* rutile TiO2 in P42/mnm: rev-vdW-DF2 volume 10.5 Å³/atom; vs experimental value: volume 10.40 Å³/atom (diffraction)
* AuAg2Pd2 in Aea2: GGA-PBEsol volume 17.5 Å³/atom
* ordered GaP0.6As0.4 in Imm2: GFN1-xTB (tight binding) volume 23.0 Å³/atom
* LiNi2Si in P63/mmc: GGA-PBEsol volume 11.9 Å³/atom
* Fe3SO6 in R3: PET-OMat-S (machine-learned potential) volume 12.6 Å³/atom
* TiGe in P63/mmc: r²SCAN (remark: doubtful) volume 21.4 Å³/atom
* Tl2LiScF6 in Fm-3m, under 6 GPa pressure: GGA-PBE volume 13.7 Å³/atom
* Al3P2As in Imm2: PET-OMat-S (machine-learned potential) volume 21.7 Å³/atom
* SrSc2TiO6 in R3: RPBE volume 12.9 Å³/atom
* SrTiO3 (strontium titanate) in P63/mmc: DFT-LDA volume 11.8 Å³/atom; vs experimental value: SrTiO3 (Pm-3m): volume 11.85 Å³/atom (diffraction)
* GaTa in Cmmm, under uniaxial strain of +1.5% in the [010] direction: GGA-PBE volume 16.9 Å³/atom
* B1 rubidium hydride: r²SCAN volume 27.1 Å³/atom; vs experimental value: volume 27.50 Å³/atom (diffraction)
* PbBi in Pm-3m: PET-OMAD-S (machine-learned potential) volume 30.1 Å³/atom
* MnCo3 in Cmmm: GGA-PBE volume 11.3 Å³/atom
* Ba2TiPbO6 in P4/mmm, under 10 GPa pressure: SevenNet-l3i5 (machine-learned potential) volume 13.8 Å³/atom
* InVSe4 in Pmn21, under biaxial strain of -1.6% in the (001) plane: PBE+D3(BJ) volume 21.6 Å³/atom
* Y3Sc4InN8 in Pm, under 3 GPa pressure: GGA-PBE volume 12.7 Å³/atom
* Pd2HgAg in C2/m, -2% biaxial strain in the (010) plane: GGA-PBEsol volume 16.0 Å³/atom
* Ge2Sn in P-3m1: GGA-PBE volume 28.1 Å³/atom
* ordered Mo0.75W0.25Se2 in Pmm2, under biaxial strain of +0.75% in the (010) plane: PBE+D3(BJ) volume 20.0 Å³/atom
* Li2TaNbO6 in R3: GGA-PBEsol volume 10.5 Å³/atom
* InGaAlN3 in P3m1: GGA-PBEsol volume 12.4 Å³/atom
* Sn3GeO8 in C2/m, -2.4% uniaxial strain along [010]: rigid-ion Morse (force field) volume 11.2 Å³/atom
* Ti5V3Si8 in Cmmm: r²SCAN volume 13.8 Å³/atom
* AuIn3 in C2/m: PET-OMat-S (machine-learned potential) (remark: doubtful) volume 25.7 Å³/atom
* Co2P (dicobalt phosphide) in Fm-3m: GGA-PBE volume 11.4 Å³/atom; vs experimental value: Co2P (Pnma): volume 10.92 Å³/atom (diffraction)
* Ga2Al2SiO8 in C2/m, under biaxial strain of +0.8% in the (001) plane: PET-MAD-S 1.6 (machine-learned potential) volume 10.0 Å³/atom
* PbMgSSe in Amm2: DFT-LDA volume 23.2 Å³/atom
* ordered CsCl0.5Br0.5 in P4mm: DFT-LDA volume 32.3 Å³/atom
* MgZn5O6 in R3: GGA-PBEsol volume 11.9 Å³/atom
* Bi2Te2S in R-3m: PBE+D3(BJ) volume 30.6 Å³/atom; vs experimental value: volume 32.48 Å³/atom (diffraction)
* Ba2TiSnO6 in P4/mmm, -3% biaxial strain in the (110) plane: rigid-ion Morse (force field) volume 12.9 Å³/atom